Computed values

At the PBE level, orthorhombic CoFe (Cmmm, #65) shows a cell volume per atom of 11.4 Å³/atom. In experiments on CoFe (Pm-3m), the volume is 11.66 Å³/atom (diffraction).
According to MACE-MPA-0 (machine-learned potential), tetragonal CuIr (110) (P4/mmm, #123) (film thickness 11.3 Å) has a γ_surf of 1.91 J m-2.
At the PBE level, neutral antisite Al on the Ag sublattice in orthorhombic AgAl3 (Cmmm, #65) (32-atom host supercell, Ag-rich regime) (remark: doubtful: it includes the strain energy of another functional's geometry) shows a ΔE_f of 0.02 eV.
At the PBEsol level, an Al-for-Si substitution in monoclinic GeO6Si2 (C2, #5) (substitution level 1/8) shows a substitution energy E_sub of 2.74 eV.